{"formula": "C5NbSi3Ta", "sg": "P3m1", "xc": "GGA-PBEsol", "lattice parameter along the a axis [Å]": 3.168, "cell parameter along the c axis [Å]": 13.53}
{"formula": "B-type O3Y2", "xc": "HSE", "lattice parameter along the a axis [Å]": 13.94, "unit-cell parameter b [Å]": 3.480, "cell parameter along the c axis [Å]": 8.593, "expt.": "a = 13.892, b = 3.494, c = 8.614 Å (synchrotron powder XRD, on the paper's own axes)"}
{"formula": "I4K2Te", "sg": "I4/mmm", "xc": "HSE", "lattice parameter along the a axis [Å]": 8.357, "cell parameter along the c axis [Å]": 9.241}
{"formula": "Ga5IrSc3", "sg": "P-62m", "xc": "r²SCAN", "lattice parameter along the a axis [Å]": 6.635, "cell parameter along the c axis [Å]": 4.098, "mass density [g cm⁻³]": 7.181, "mean nearest-neighbour distance [Å]": 2.635, "separation of the closest pair of atoms [Å]": 2.566}
{"formula": "L12 Al3Zr", "sg": "Pm-3m", "xc": "r²SCAN", "lattice parameter along the a axis [Å]": 4.085, "expt.": "a = 4.073 Å (L1_2, metastable cubic phase)"}
{"formula": "c-AsB", "case": "Fe substitutional on B, 1 in 27", "xc": "r²SCAN", "lattice parameter along the a axis [Å]": 4.807, "doped-site bond distance d_avg, averaged over the 4 nearest neighbours [Å]": 2.215, "relative variation of the volume per atom [%]": 1.438}
{"formula": "Au2Pd3Sn2", "sg": "C2/m", "xc": "r²SCAN", "lattice parameter along the a axis [Å]": 9.114, "unit-cell parameter b [Å]": 4.088, "cell parameter along the c axis [Å]": 6.655, "mass density [g cm⁻³]": 12.89, "mean nearest-neighbour distance [Å]": 2.772, "β angle of the conventional unit cell [deg]": 99.02}
{"formula": "AuIn2Pd9", "sg": "P4/mmm", "xc": "r²SCAN", "lattice parameter along the a axis [Å]": 4.004, "cell parameter along the c axis [Å]": 11.89}
{"formula": "GaPd2Sr2", "sg": "C2/c", "xc": "r²SCAN", "lattice parameter along the a axis [Å]": 10.17, "unit-cell parameter b [Å]": 5.992, "cell parameter along the c axis [Å]": 8.062, "mass density [g cm⁻³]": 6.339, "mean nearest-neighbour distance [Å]": 2.806, "β angle of the conventional unit cell [deg]": 102.5}
{"formula": "MoRu3Al2", "sg": "P4/mmm", "case": "Ge substituting for Al, 1 in 8", "xc": "r²SCAN", "lattice parameter along the a axis [Å]": 2.993, "cell parameter along the c axis [Å]": 9.196, "doped-site bond distance d_avg, averaged over the 14 nearest neighbours [Å]": 2.765, "relative variation of the volume per atom [%]": -0.119}
{"formula": "roquesite (CuInS2)", "case": "Cd substitutional on Cu, 10% Cd", "xc": "r²SCAN", "lattice parameter along the a axis [Å]": 5.568, "cell parameter along the c axis [Å]": 11.24, "doped-site bond distance d_avg, averaged over the 4 nearest neighbours [Å]": 2.539, "relative variation of the volume per atom [%]": 2.705}
{"formula": "Ti3W5", "sg": "C2/m", "xc": "r²SCAN", "lattice parameter along the a axis [Å]": 10.05, "unit-cell parameter b [Å]": 3.167, "cell parameter along the c axis [Å]": 8.998}
{"formula": "Ga8Pt6Si", "sg": "R-3", "xc": "r²SCAN", "lattice parameter along the a axis [Å]": 7.298, "cell parameter along the c axis [Å]": 15.86}
{"formula": "AlBNP", "sg": "R3m", "case": "Cd substituting for Al, 1 in 13", "xc": "r²SCAN+D3(BJ)", "lattice parameter along the a axis [Å]": 3.161, "cell parameter along the c axis [Å]": 15.98, "doped-site bond distance d_avg, averaged over the 3 nearest neighbours [Å]": 2.198, "relative variation of the volume per atom [%]": 1.418}
{"formula": "GeS5Sc6", "sg": "C2/m", "case": "Se substitutional on S (site 3 of 3), 1 in 20", "xc": "r²SCAN", "lattice parameter along the a axis [Å]": 6.466, "unit-cell parameter b [Å]": 11.19, "cell parameter along the c axis [Å]": 6.465, "doped-site bond distance d_avg, averaged over the 6 nearest neighbours [Å]": 2.725, "relative variation of the volume per atom [%]": 0.661}
{"formula": "Cu2S4SiSr", "sg": "I-42m", "case": "Sb substitutional on Si, 1 in 4", "xc": "r²SCAN", "lattice parameter along the a axis [Å]": 6.204, "cell parameter along the c axis [Å]": 8.523, "doped-site bond distance d_avg, averaged over the 4 nearest neighbours [Å]": 2.488, "relative variation of the volume per atom [%]": 3.764}
{"formula": "NbPdZn2", "case": "(110) film, about 8 Å thick (on the ordered crystal's own axes)", "xc": "GGA-PBEsol", "lattice parameter along the a axis [Å]": 4.059, "unit-cell parameter b [Å]": 7.110, "mean nearest-neighbour distance [Å]": 2.623, "vertical height h between the lowest and highest atoms [Å]": 6.190}
{"formula": "AuBr6Cs2Mn", "sg": "I4/mmm", "xc": "r²SCAN", "lattice parameter along the a axis [Å]": 7.901, "cell parameter along the c axis [Å]": 10.84}
{"formula": "rhombohedral BaBiO3", "xc": "r²SCAN", "lattice parameter along the a axis [Å]": 6.203, "cell parameter along the c axis [Å]": 14.97, "expt.": "a = 6.179, c = 15.039 Å (diffraction)"}
{"formula": "Bi2HgSn", "sg": "Fm-3m", "xc": "r²SCAN", "lattice parameter along the a axis [Å]": 7.724}
{"formula": "S9SeSn5", "sg": "P3m1", "xc": "r²SCAN+D3(BJ)", "lattice parameter along the a axis [Å]": 3.676, "cell parameter along the c axis [Å]": 29.91}
{"formula": "Al5AsGaP5", "sg": "P3m1", "case": "Si substitutional on Al (site 4 of 5), 1 in 20", "xc": "r²SCAN", "lattice parameter along the a axis [Å]": 3.890, "cell parameter along the c axis [Å]": 19.01, "doped-site bond distance d_avg, averaged over the 4 nearest neighbours [Å]": 2.312, "relative variation of the volume per atom [%]": -0.624}
{"formula": "S6Se2TaW3", "sg": "Pmm2", "case": "Cl substitutional on Se, 1 in 4", "xc": "r²SCAN+D3(BJ)", "lattice parameter along the a axis [Å]": 3.228, "unit-cell parameter b [Å]": 12.48, "cell parameter along the c axis [Å]": 5.586, "doped-site bond distance d_avg, averaged over the 3 nearest neighbours [Å]": 2.482, "relative variation of the volume per atom [%]": -1.042}
{"formula": "InBN2", "sg": "I-42d", "case": "P substituting for N, 1 in 16", "xc": "r²SCAN", "lattice parameter along the a axis [Å]": 4.580, "cell parameter along the c axis [Å]": 7.678, "doped-site bond distance d_avg, averaged over the 2 nearest neighbours [Å]": 1.927, "relative variation of the volume per atom [%]": 4.340}
{"formula": "ZrIrGe", "sg": "Pnma", "xc": "r²SCAN", "lattice parameter along the a axis [Å]": 6.607, "unit-cell parameter b [Å]": 4.041, "cell parameter along the c axis [Å]": 7.539, "mass density [g cm⁻³]": 11.75, "mean nearest-neighbour distance [Å]": 2.611, "mean nearest-neighbour (NN) distance of germanium for a coordination number of 9 [Å]": 2.698, "expt.": "a = 6.569, b = 4.027, c = 7.528 Å (polycrystal, powder X-ray diffraction, on the paper's own axes)"}
{"formula": "CoLaN3", "sg": "P-1", "xc": "HSE", "lattice parameter along the a axis [Å]": 4.231, "unit-cell parameter b [Å]": 5.392, "cell parameter along the c axis [Å]": 7.033, "mass density [g cm⁻³]": 5.142, "mean nearest-neighbour distance [Å]": 1.657, "separation of the closest pair of atoms [Å]": 1.165}
{"formula": "N2Rb2Te", "sg": "C2/c", "case": "Si substitutional on N, 1 in 12", "xc": "GGA-PBEsol", "lattice parameter along the a axis [Å]": 10.44, "unit-cell parameter b [Å]": 6.099, "cell parameter along the c axis [Å]": 10.46, "average nearest-neighbor distance at the doped site [Å]": 1.615, "relative variation of the volume per atom [%]": 3.509}
{"formula": "Cs3K2AgSb2", "sg": "R-3m", "xc": "r²SCAN", "lattice parameter along the a axis [Å]": 6.267, "cell parameter along the c axis [Å]": 29.52}
{"formula": "Bi2Na", "sg": "Fd-3m", "case": "K substitutional on Na, 12.5% K", "xc": "r²SCAN", "lattice parameter along the a axis [Å]": 9.349}
{"formula": "CaCl4CsRb", "case": "(100)-oriented film, about 8 Å thick", "xc": "GGA-PBEsol", "lattice parameter along the a axis [Å]": 5.301, "unit-cell parameter b [Å]": 16.67, "mean nearest-neighbour distance [Å]": 2.840, "vertical height h between the lowest and highest atoms [Å]": 5.769}
{"formula": "AlAs", "sg": "P4_2/mnm", "case": "Se substitutional on As, 1 in 16", "xc": "r²SCAN", "lattice parameter along the a axis [Å]": 6.915, "cell parameter along the c axis [Å]": 4.022, "doped-site bond distance d_avg, averaged over the 4 nearest neighbours [Å]": 2.552, "relative variation of the volume per atom [%]": 0.391}
{"formula": "fluorite-type NiSi2", "case": "Co substitutional on Si, 1 in 32", "xc": "r²SCAN", "lattice parameter along the a axis [Å]": 5.366, "relative variation of the volume per atom [%]": -0.776}